Calculations on TiWO5 in I4mm with SCAN yield an average volume per atom of 17 Å³ per atom.

With PBE+U, we obtain for GaCrFeO₄ in Imma, #74 an average volume per atom of 11 Å³ per atom.

With DFT (PBE), we obtain for HfSiC₂ in P6₃mc, #186 an average volume per atom of 13 Å³ per atom.

Calculations on CsCl-type ZnMn (-2.4% biaxial strain in the (001) plane) with PET-OMat-S (machine-learned potential) yield an average volume per atom of 14 Å³ per atom. Experiment gives unstrained ZnMn (Pm-3m) a volume of 14.47 Å³/atom (diffraction).

With PET-MAD-S 1.6 (machine-learned potential), we obtain for Ti₃NbSi₂Ge₂ in Pm, #6 (-1.5% biaxial strain in the (001) plane) an average volume per atom of 15 Å³ per atom.

Calculations on Zr₃O in R-3c, #167 (+0.5% uniaxial strain along [0001]) with DFT (PBE) yield an average volume per atom of 18 Å³ per atom. In the lab, unstrained Zr3O (R-3c) shows a volume of 17.83 Å³/atom (diffraction).

With PET-OMAD-S (machine-learned potential), we obtain for Pb2HfSnO6 in P4mm an average volume per atom of 14 Å³ per atom.

With DFT (PBEsol), we obtain for NbMo2CN2 in P-6m2 (-1% biaxial strain in the (11-20) plane) an average volume per atom of 10 Å³ per atom.

With PBE+D3(BJ), we obtain for Zn2SbBr in P3m1 (+2% uniaxial strain along [1-100]) an average volume per atom of 29 Å³ per atom.

With PET-OMat-S (machine-learned potential), we obtain for CdCaSSe in Pmm2, #25 an average volume per atom of 31 Å³ per atom.

Calculations on α-GeSe in Pnma (-1.5% uniaxial strain along [001]) with DFT (LDA) yield an average volume per atom of 21 Å³ per atom. As measured, unstrained GeSe (Pnma) has a volume of 22.91 Å³/atom (diffraction).

With MACE-MPA-0 (machine-learned potential), we obtain for AgGdS₂ in R3m, #160 (-2.4% biaxial strain in the (0001) plane) an average volume per atom of 26 Å³ per atom. Experiment gives unstrained AgGdS2 (P21) a volume of 22.65 Å³/atom (diffraction).

Calculations on WIn₂O₆ in P4₂/mnm, #136 (+1% biaxial strain in the (001) plane) with PET-MAD-S 1.6 (machine-learned potential) yield an average volume per atom of 12 Å³ per atom.

With DFT (r2SCAN), we obtain for Heusler SnFe₂Ti in Fm-3m, #225 an average volume per atom of 13 Å³ per atom. In experiments on it, the volume is 13.96 Å³/atom (diffraction).

Calculations on SnGeN2 in I-42d with AM05 yield an average volume per atom of 14 Å³ per atom.

Calculations on Zn₂HgCdSe₄ in P3m1, #156 (+2% biaxial strain in the (0001) plane) with DFT (PBEsol) yield an average volume per atom of 26 Å³ per atom.

Calculations on Zr₃Si₃P₈ in P-6, #174 (at 20 GPa) with DFT (PBEsol) yield an average volume per atom of 15 Å³ per atom.

With GFN1-xTB (tight binding), we obtain for Ge in P43212 an average volume per atom of 22 Å³ per atom. Experimentally, it has a volume of 20.45 Å³/atom (diffraction).

With PBE+U, we obtain for Eu2MoB2 in Pnma an average volume per atom of 22 Å³ per atom.

With DFT (PBE), we obtain for Y₂MgS₄ in P-6m2, #187 an average volume per atom of 28 Å³ per atom.

Calculations on Rb₂Sb₂Co₂O₇ in C2/m, #12 with PBE+U yield an average volume per atom of 20 Å³ per atom.

With DFT (PBE), we obtain for InAu₂ in Amm2, #38 (-3% biaxial strain in the (001) plane) an average volume per atom of 20 Å³ per atom.

Calculations on Mo₃Ti₃C₂N₄ in P3m1, #156 with DFT (PBE) yield an average volume per atom of 10 Å³ per atom.

With rigid-ion Morse (force field), we obtain for nickel stannate (NiSnO₃) in R3c, #161 an average volume per atom of 11 Å³ per atom.

With DFT (PBE), we obtain for rhombohedral CsGeCl3 in R3m (+1.5% biaxial strain in the (0001) plane) an average volume per atom of 34 Å³ per atom.

With DFT (PBE), we obtain for Ga₂Fe₁₅Tm₂C₃ in R-3m, #166 an average volume per atom of 12 Å³ per atom.

With DFT (LDA), we obtain for CuMg₂O₂Cl₂ in I4/mmm, #139 (remark: doubtful: it relaxed to a cell whose proportions differ from the given one's by over 8%) an average volume per atom of 14 Å³ per atom.

Calculations on fcc Fe in Fm-3m with PW91 (remark: not the ground state) yield an average volume per atom of 11 Å³ per atom. As measured, it has a volume of 11.89 Å³/atom (diffraction).

With PET-MAD-S 1.6 (machine-learned potential), we obtain for NiCo₃Si₈ in Cmmm, #65 an average volume per atom of 13 Å³ per atom.

Calculations on Y₂Tl₂S₃O in Pm, #6 (+1% biaxial strain in the (001) plane) with DFT (PBE) yield an average volume per atom of 25 Å³ per atom.

Calculations on InSc₄Y₃N₈ in Pmmm, #47 with DFT (PBEsol) yield an average volume per atom of 13 Å³ per atom.

With DFT (PBEsol), we obtain for Ga₂NP in P3m1, #156 (+2.4% uniaxial strain along [0001]) an average volume per atom of 16 Å³ per atom.